With optB88-vdW, we obtain for Cs₂TiBr₄Cl₂ (I4/mmm, No. 139) (in the Rb₂TiBr₄Cl₂ lattice) a calculated band gap of 1.37 eV.
With HSE06, we obtain for Ba₂Cu₃Al (Cm, No. 8) a calculated band gap of 0.00 eV.
Calculations on B4NPAs2 (P-4m2) with PBE0-1/3 yield a calculated band gap of 2.52 eV.
With r2SCAN+rVV10, we obtain for Sr₂Si₃Al₅ (P4̄m2, No. 115) (in the Sr₂Ga₃Al₅ lattice) a calculated band gap of 0.00 eV.
Calculations on AgAl₂S₃I (Cm, No. 8) (in the AgGa₂S₃I lattice) with WC yield a calculated band gap of 1.60 eV.
Calculations on CaGa₂Si₂ (P3̄m1, No. 164) (in the LaGa₂Si₂ lattice) with HSEsol+SOC yield a calculated band gap of 0.00 eV.
Calculations on Al₂SnTe (I4̄2d, No. 122) with evGW0@r2SCAN yield a calculated band gap of 1.73 eV.
Calculations on Zn₂GaAl₃O₈ (R3̄m, No. 166) (+2.4% (0001) biaxial strain, out-of-plane dimension fixed) with TM yield a calculated band gap of 3.27 eV.
With MS-PBEl, we obtain for NBrCl (P1̄, No. 2) a calculated band gap of 2.47 eV.
With HSE06, we obtain for Ti₂Ni (I4/mmm, No. 139) (+2.4% isotropic strain within the (001) plane) a calculated band gap of 0.00 eV.
Calculations on Ti₂GaN (R3̄m, No. 166) (shear strain of +2.25% between the [11̄00] and [0001] directions) with TM yield a calculated band gap of 0.00 eV.
With HSE06, we obtain for K₂ScInO₄ (P2/m, No. 10) a calculated band gap of 4.50 eV.
With PBEsol, we obtain for CaCu (Pm-3m) a calculated band gap of 0.00 eV.
With HSE06, we obtain for TlGeSbCl₆ (P312, No. 149) (in the TlGeSbBr₆ lattice) a calculated band gap of 3.42 eV.
Calculations on Mn₂FeGa (P4/mmm, No. 123) with HSE06 (remark: doubtful: it relaxed to a cell whose proportions differ from the given one's by over 8%) yield a calculated band gap of 0.00 eV.
With r2SCAN+D4, we obtain for MgLu₃O (Pm3̄m, No. 221) (+3% (111) biaxial strain, out-of-plane dimension fixed) a calculated band gap of 0.00 eV.
With LDA (VWN), we obtain for BaLaPt₄ (F4̄3m, No. 216) (in the CaLaPt₄ lattice) a calculated band gap of 0.00 eV.
Calculations on InBNAs (R3m, No. 160) with HISS (remark: doubtful) yield a calculated band gap of 0.54 eV.
Calculations on NbTaW₂Mo₄ (P4/mmm, No. 123) with HISS yield a calculated band gap of 0.00 eV.
Calculations on Ta₂MnVPt₄ (Cmmm, No. 65) with HSE06 yield a calculated band gap of 0.00 eV.
Measurements on CdSe (phase not stated) find a band gap of 1.7 eV (n-type electrode). With optB88-vdW, we obtain for CdSe (P42/mnm) a calculated band gap of 0.51 eV.
Calculations on Lu2Te3 (P21/m) with PBEsol+D3(BJ) yield a calculated band gap of 0.78 eV.
With GW (G₀W₀@HSE06), we obtain for CdGeBr₄ (C2/m, No. 12) a calculated band gap of 4.04 eV.
Calculations on MgZnGeO4 (Imma) (on the lattice of MgZnSnO4) with HSE06 yield a calculated band gap of 3.52 eV.
Calculations on Nb2Cr3Mo (R-3m) (-0.5% biaxial strain in the (0001) plane) with PBEsol yield a calculated band gap of 0.00 eV.
With rVV10, we obtain for HfTe2 (P63mc) (+1% biaxial strain in the (0001) plane) a calculated band gap of 0.00 eV.
In the lab, unstrained CdS (P63mc) shows a band gap of 2.42 eV. With LDA, we obtain for wurtzite CdS (P63mc) (+2% uniaxial strain along [0001], other dimensions held) a calculated band gap of 0.81 eV.
In experiments on SnSe2 (P-3m1), the band gap is 1.03 eV (n-type). With r²SCAN, we obtain for stannic selenide (Fd3̄m, No. 227) a calculated band gap of 0.66 eV.
With r2SCAN+SOC, we obtain for Pb₄Hg₂Se₅Te (P3̄m1, No. 164) a calculated band gap of 0.00 eV.
Calculations on Sr₂Sc₂O₅ (C2/m, No. 12) (at 5 gigapascals) with r²SCAN yield a calculated band gap of 3.77 eV.
With evGW0@r2SCAN, we obtain for KNaTiF₆ (P312, No. 149) a calculated band gap of 11.10 eV.
With HISS, we obtain for Ag2BrICl2 (P1) a calculated band gap of 0.00 eV.